Simulation summary

Ge3Hf3N8 (Pm) by PET-OMat-S (machine-learned potential) (remark: without LO-TO splitting) -> highest-frequency Γ mode without LO–TO splitting 878 cm^-1
Li2NbAsO6 (R-3) by PBE (remark: without LO-TO splitting) -> highest-frequency Γ mode without LO–TO splitting 820 cm^-1
HfZrCN (P4/mmm) by PET-OMAD-S (machine-learned potential) (remark: without LO-TO splitting) -> highest-frequency Γ mode without LO–TO splitting 571 cm^-1
O3-NaCrO2 (R-3m), -3% uniaxial strain along [1-100] by MACE-MPA-0+D3(BJ) (machine-learned potential) (remark: not the ground state; without LO-TO splitting) -> highest-frequency Γ mode without LO–TO splitting 532 cm^-1
Sc3InGa2N6 (P3m1) by r2SCAN (remark: without LO-TO splitting) -> highest-frequency Γ mode without LO–TO splitting 678 cm^-1
CV2 (P-3m1) by PBE (remark: without LO-TO splitting) -> highest-frequency Γ mode without LO–TO splitting 680 cm^-1
Al2PN (P-4m2) by MACE-MPA-0 (machine-learned potential) (remark: without LO-TO splitting) -> highest-frequency Γ mode without LO–TO splitting 532 cm^-1
Sn2PbZrO6 (Fm-3m) by PBEsol (remark: without LO-TO splitting) -> highest-frequency Γ mode without LO–TO splitting 800 cm^-1
TeN2 (P63/mmc), on the lattice of WN2 by PBE (remark: without LO-TO splitting) -> highest-frequency Γ mode without LO–TO splitting 1505 cm^-1
HfO2 (P42/nmc), +2% biaxial strain in the (001) plane, other dimensions held by PBE (remark: without LO-TO splitting) -> highest-frequency Γ mode without LO–TO splitting 614 cm^-1; vs lab value: unstrained HfO2 (P21/c): highest zone-centre phonon 773 cm⁻¹ (Raman scattering)
Li2La2GaSi2 (Cmc21) by PET-OMat-S (machine-learned potential) (remark: without LO-TO splitting) -> highest-frequency Γ mode without LO–TO splitting 423 cm^-1
L12-ordered Cu3Ag by r2SCAN (remark: without LO-TO splitting) -> highest-frequency Γ mode without LO–TO splitting 229 cm^-1
wurtzite aluminum antimonide by vdW-DF-C09 (remark: without LO-TO splitting) -> highest-frequency Γ mode without LO–TO splitting 324 cm^-1; vs lab value: AlSb (F-43m): highest zone-centre phonon 319 cm⁻¹ (infrared reststrahlen reflectivity)
CdPdO2 (P4/mmm) by PBE (remark: without LO-TO splitting) -> highest-frequency Γ mode without LO–TO splitting 563 cm^-1
LuAP (LuAlO3) (R32), in the unit cell of ScAlO3 by MACE-MPA-0 (machine-learned potential) (remark: without LO-TO splitting) -> highest-frequency Γ mode without LO–TO splitting 742 cm^-1
BaTiSb2 (I4/mmm) by SevenNet-l3i5 (machine-learned potential) (remark: without LO-TO splitting) -> highest-frequency Γ mode without LO–TO splitting 234 cm^-1
BePbN2 (P-6m2) by LDA (remark: doubtful; without LO-TO splitting) -> highest-frequency Γ mode without LO–TO splitting 798 cm^-1
iron(II) bromide (FeBr2), two-dimensional crystal, biaxial strain ε∥ = +3% by r2SCAN (remark: without LO-TO splitting) -> highest-frequency Γ mode without LO–TO splitting 219 cm^-1
Co3Ni2Si10 (C2/m) by PET-OMat-S (machine-learned potential) (remark: without LO-TO splitting) -> highest-frequency Γ mode without LO–TO splitting 386 cm^-1
BaCdPF (P4/nmm), +4.5% (001) biaxial strain by LDA (remark: without LO-TO splitting) -> highest-frequency Γ mode without LO–TO splitting 281 cm^-1
Al3As2Sb (Imm2), +2% uniaxial strain along [010], other dimensions held by MACE-MPA-0 (machine-learned potential) (remark: without LO-TO splitting) -> highest-frequency Γ mode without LO–TO splitting 312 cm^-1
NbHfO4 (Cmmm) by PET-OMat-S (machine-learned potential) (remark: without LO-TO splitting) -> highest-frequency Γ mode without LO–TO splitting 747 cm^-1
In2GaN3 (P-3m1), +1.5% (10-10) biaxial strain by GFN1-xTB (tight binding) (remark: without LO-TO splitting) -> highest-frequency Γ mode without LO–TO splitting 341 cm^-1
MgCdZnO3 (P3m1), under uniaxial strain of -0.75% in the [1-100] direction by CHGNet 0.3.0 (machine-learned potential) (remark: without LO-TO splitting) -> highest-frequency Γ mode without LO–TO splitting 517 cm^-1